First-principles data

Formula	Symmetry	Case	measured	Method	Calculated band gap [eV]
SnSiO4	C2221	-	-	HSE06@PBE	4.75
L12 AuAg3	-	-	-	PBEsol+D3(BJ)	0.00
wurtzite MgO	-	(11-20) slab, 9.9 Å thick	bulk MgO (Fm-3m): band gap = 7.8 eV	vdW-DF-C09	3.20
hexagonal TiO2	P6222	(10-11) slab, 3.9 Å thick	bulk TiO2 (anatase, I41/amd): band gap = 3.21 eV (indirect)	HSEsol	4.24